Computed values

WRbSbO₆ in #46 by r²SCAN => bulk modulus K 109 GPa
HgPt3S4 in P21/c by TASK => calculated smallest vertical gap minus fundamental gap at the TASK level 0.00 eV
Sc₃As₂Te in #194, spin-orbit: if heavy by the bands' velocities (r2SCAN, with PBEsol's spin-orbit correction) => unscreened plasma frequency (r2SCAN, spin-orbit corrected where applicable) 2.90 eV
Mn₂HF₃ in #10 by r2SCAN+U => cell volume per atom 12.3 A^3/atom
Sb2OS2 in Pnma by r2SCAN+rVV10 => cell volume per atom 22.4 A^3/atom; vs observed: Sb2OS2 (P-1): volume = 21.36 Å³/atom (diffraction)
Al₆MgCa₃O₁₃ in #160 by r²SCAN => rigidity modulus 37 GPa, elastic modulus (E) 100 GPa
Sn₃RhTc₂Pa₃ in #12 by r²SCAN => density ρ 11.04 g/cm³, ΔE vs. competing phases 44 meV per atom, cohesive energy (E_coh) 5.70 eV per atom, Fermi-level density of states 0.85 per eV per atom
CrAl₁₈Y₉Ca₃SiO₄₈ in #1 by r2SCAN+U (remark: the magnetic order is undecided) => maximum local magnetic moment 1.04 Bohr magnetons, net magnetization 0.01 T, energetic preference for ferromagnetism over the lowest-lying alternative ordering 0.0 meV per magnetic atom
Ga₃N₂O₂F₁₁ in #14 by r2SCAN+rVV10 => rigidity modulus 33 GPa, elastic modulus (E) 83 GPa
MgZn2Al3Sb3Te3 in P21 by G0W0@r2SCAN => calculated minimum direct gap minus fundamental gap from G0W0, excluding exciton binding 0.00 eV
Mg₃Cs₄Cl₁₀ in #64 by r²SCAN => magnetization M 0.00 Bohr magnetons per atom
Cu2In2Mo9Se11 in C2/c, temperature: 300 by r²SCAN => τ_4ph⁻¹/τ_tot⁻¹ for heat-carrying modes (r2SCAN-BTE, T = 300 K) 21.8 %, mean free path above which phonons carry half of the heat at room temperature (Boltzmann transport, r²SCAN) 4.3 nm
IrAsTe in P213, (100) surface by r2SCAN+rVV10 => IP 5.08 eV
MgTi(PO4)2 in C2/m, (001) surface by r²SCAN => E_surf 0.76 J/m²
ordered ZnGe₀.₅Si₀.₅N₂ in #4 by r²SCAN => aa component of the lattice thermal conductivity tensor at room temperature (BTE with r2SCAN force constants) 43.90 W/m·K, κ_lat,b (300 K, BTE, r2SCAN) 53.07 W/m·K, κL along c at room temperature (r2SCAN-BTE) 46.09 W/m·K, mean free path above which phonons carry half of the heat at room temperature (Boltzmann transport, r²SCAN) 524.3 nm, mean κ_lat at room temperature with no phonon–isotope scattering (r2SCAN phonon BTE) 50.28 W/m·K, τ_4ph⁻¹/τ_tot⁻¹ for heat-carrying modes (r2SCAN-BTE, T = 300 K) 3.5 %
CdZnSiS4 in I-4 by r²SCAN => density ρ 3.66 g/cm³, ΔE vs. competing phases 18 meV per atom, cohesive energy (E_coh) 3.53 eV per atom
MoO₃ in #40, element: Mo by r2SCAN+U => main component Vzz of the molybdenum EFG tensor 6.68 10²¹ V/m², Mo quadrupolar asymmetry parameter ηQ 0.58, quadrupole coupling of ⁹⁵Mo 3.56 MHz, frequency of ⁹⁵Mo's highest NQR line 1.01 MHz
V₃B₈ in #12, (11-2) facet by GGA-PBEsol => E_surf 2.65 J/m²
Li4La3Pt4 in Immm, (011) surface by r²SCAN => electron work function 2.68 eV
MoZn₃N₄ in #31 by r²SCAN => formation energy from the elements -0.36 eV per atom
Cd₂Te₃O₈ in #5, (001) facet by r²SCAN => E_surf 0.20 J/m²
Ga₃O₆B in #176 by HSE => calculated band-gap energy 5.15 eV
CoS in #160 by HSE => calculated band-gap energy 0.00 eV
ZnPrRbS₃ in #63 by r2SCAN+rVV10 => bulk modulus K 30 GPa
AlCu₃Ti in #63 by r²SCAN => bulk modulus K 151 GPa
V₂Te₂O₇F₂ in #2 by r2SCAN+U+rVV10 => cell volume per atom 12.7 A^3/atom; vs observed: volume = 13.18 Å³/atom (293 K, diffraction)
Pd₃MgCa₂ in #166, (11-23) facet by r²SCAN => E_surf 0.98 J/m²
BeNH in #129 by r2SCAN+rVV10 => magnetization M 0.00 Bohr magnetons per atom
Al₂O₃ in #8 by r²SCAN => formation energy from the elements -3.27 eV per atom; vs observed: Al2O3 (α, R-3c): formation enthalpy = -1675.7 kJ/mol
SnGeSiO₆ in #149 by r²SCAN => calculated band-gap energy 3.07 eV
Nb7Si2N10 in P63/mmc by r²SCAN => density ρ 6.84 g/cm³, ΔE vs. competing phases 43 meV per atom, cohesive energy (E_coh) 6.65 eV per atom, Fermi-level density of states 0.19 per eV per atom
LaNiO₄ in #2 by r2SCAN+U => frequency of the highest optical mode at q = 0 neglecting LO–TO splitting 877 cm⁻¹, strongest IR peak intensity normalized to the sum of all IR intensities 39 %, IR intensity of the strongest mode 1336 km/mol per formula unit, volume-normalised total infrared band strength 44.39 km/mol per Å³, strongest IR peak wavenumber 603 cm⁻¹